DFT results

Cd2Hg2S3Se [P3m1] was studied in DFT-PBE, where its elastic constant C44 equals 13.11 GPa, its Poisson's ratio (Hill average) equals 0.358, its longitudinal speed of sound in a polycrystal equals 3.394 km/s, its transverse speed of sound in a polycrystal equals 1.594 km/s and its elastic Debye temperature equals 177.0 K. Within rev-vdW-DF2, GeBiSbTe4 [Cm] is found to have a lattice constant a of 27.75 Å, a lattice constant b of 4.319 Å, a lattice constant c of 7.486 Å, a density of 6.793 g/cm³, a mean distance to the nearest neighbour of 2.993 Å and a β of the conventional cell of 95.17 °. Within DFT-PBE, Zn5Er [P6/mmm] (-1.5% uniaxial strain along [0001]) (remark: doubtful: the cells may be in different spin or electronic states, so their differences needn't come from the stated change) is found to have a density of states within about 0.2 eV of the Fermi level of 1.103 states/eV per atom, a spin polarisation near the Fermi level of -69.60 %, a largest spin moment on one atom of 2.482 μB, an energy relative to the unstrained cell of -6.842 meV/atom and a uniaxial stress, positive in tension of -1.619 GPa. Within DFT-PBE, Os2CsO6 [Fd-3m] (+3% biaxial strain in the (001) plane) is found to have a volume of 15.4 Å³ per atom. Within PBE+D3(BJ), PtTiS4 [P2/m] (at 4.5 GPa) is found to have a longest distance from Ti to its first shell of neighbours of 2.417 Å and a change in volume of -7.923 %. HfSiO4 [I-4m2] (-0.75% biaxial strain in the (001) plane) was studied in RPBE, where its energy relative to the unstrained cell equals 1.250 meV/atom and its mean in-plane stress, positive in tension equals -2.281 GPa. Within PBE0@PBE, Hf3ZrO8 [Pmm2] is found to have a theoretical band gap of 7.11 eV. Within rev-vdW-DF2, Zn2Sn2SSe3 [Pm] (at 2 GPa) is found to have a theoretical band gap of 0.65 eV. As measured, unstrained HgS (P3121) has a highest zone-centre phonon of 342 cm⁻¹ (Raman and infrared spectroscopy). HgS [P63mc] (+1.5% biaxial strain in the (0001) plane) was studied in Stillinger-Weber (force field) (remark: without LO-TO splitting), where its highest zone-center phonon equals 344 cm⁻¹. Within DFT-PBEsol, V2Ti3CN4 [R3m] (+3.6% shear strain between [0001] and [1-100]) is found to have a theoretical band gap of 0.00 eV. In5PAs4 [R3m] was studied in SevenNet-0+D3(BJ) (machine-learned potential) (remark: without LO-TO splitting), where its highest zone-center phonon equals 314 cm⁻¹. Within PET-MAD-S 1.6 (machine-learned potential), Ge3Sn [Fm-3m] is found to have a volume of 20.7 Å³ per atom. In the lab, LiCl (NaCl structure, Fm-3m) shows an electronic permittivity of 2.75 (290 K). In the lab, LiCl (NaCl type, Fm-3m) shows a refractive index of 1.662 (at 589 nm, 291 K). Within PBE+D3, LiCl [Pm-3m] is found to have a mean electronic relative permittivity of 3.103, a long-wavelength refractive index (mean over directions) of 1.762 and a birefringence (extraordinary less ordinary index) of 0.000. Within MEAM (force field), NiFe2Mn [C2/m] (remark: without LO-TO splitting) is found to have a highest zone-center phonon of 262 cm⁻¹. Zn6S5Se [P3m1] was studied in PET-MAD-S 1.6+D3(BJ) (machine-learned potential), where its volume equals 19.8 Å³ per atom. Within DFT-PBEsol, Ba2ZrSnO6 [P4/mmm] is found to have an electron effective mass of 0.40 electron masses. In experiments on ZnAu (Pm-3m), the C44 is 66.6 GPa (single crystal, 0 K, resonant ultrasound spectroscopy) and the melting point is 760 °C, or 1033 K. B2 ZnAu was studied in DFT-PBEsol, where its elastic constant C44 equals 57.61 GPa, its melting point equals 851.3 K and its Poisson's ratio (Hill average) equals 0.421. In the lab, ZnLa (Pm-3m) shows a volume of 26.37 Å³/atom (diffraction). CsCl-type ZnLa was studied in PBEsol+D3(BJ), where its volume equals 23.8 Å³ per atom. Within HSE06@PBE, Sn2Ge2SeTe3 [Cm] (-3% uniaxial strain along [001], other dimensions held) is found to have a theoretical smallest direct gap of 0.587 eV. Sn2Si4C3Ge3 [P3m1] (+0.8% uniaxial strain along [1-100]) was studied in rev-vdW-DF2, where its mean transverse strain equals -0.134 %. Experiment gives unstrained SnPbO3 (Fd-3m) a band gap of 2.8 eV (powder, UV-vis diffuse reflectance). Within DFT-HSE06, SnPbO3 [Amm2] (+2.25% biaxial strain in the (010) plane) is found to have a theoretical smallest direct gap of 2.898 eV. Within DFT-PBEsol, RuPt2CoSi4 [Pm] is found to have a density of states within about 0.2 eV of the Fermi level of 0.287 states/eV per atom, a spin polarisation near the Fermi level of 5.45 % and a largest spin moment on one atom of 0.098 μB. Within DFT (LDA), Al2TaTi [P2/m] is found to have a formation energy of -0.13 eV per atom. Within SevenNet-0 (machine-learned potential), V3P2Se3 [P-62m] (remark: without LO-TO splitting) is found to have a highest zone-center phonon of 269 cm⁻¹. Experimentally, MgF2 (P42/mnm) has a highest zone-centre phonon of 515 cm⁻¹ (polarized Raman scattering at room temperature). fluorite MgF2 [Fm-3m] was studied in DFT-PBE (remark: without LO-TO splitting), where its highest zone-center phonon equals 384 cm⁻¹. Within revPBE, AlScYN3 [I4mm] is found to have a formation energy of -1.45 eV per atom. SnSi3CGe3 [R3m] was studied in DFT-r2SCAN, where its volume equals 19.6 Å³ per atom. Zn5S3Se2 [R3m] was studied in MACE-MPA-0 (machine-learned potential), where its volume equals 21.6 Å³ per atom. Co3LiO6 [C2/m] was studied in DFT-r2SCAN, where its largest spin moment on one atom equals 0.585 μB. Within rSCAN, HfSi [Cmmm] is found to have a density of states within about 0.2 eV of the Fermi level of 0.391 states/eV per atom. Within PET-OMAD-S+D3(BJ) (machine-learned potential), GeSiO4 [Cmmm] (-2.4% uniaxial strain along [001]) is found to have a volume of 8.4 Å³ per atom. In experiments on unstrained AlAs (F-43m), the band gap is 2.16 eV (approximate). Within GW (G₀W₀@PBE), zincblende AlAs (+2.25% shear strain between [110] and [001]) is found to have a theoretical band gap of 1.95 eV.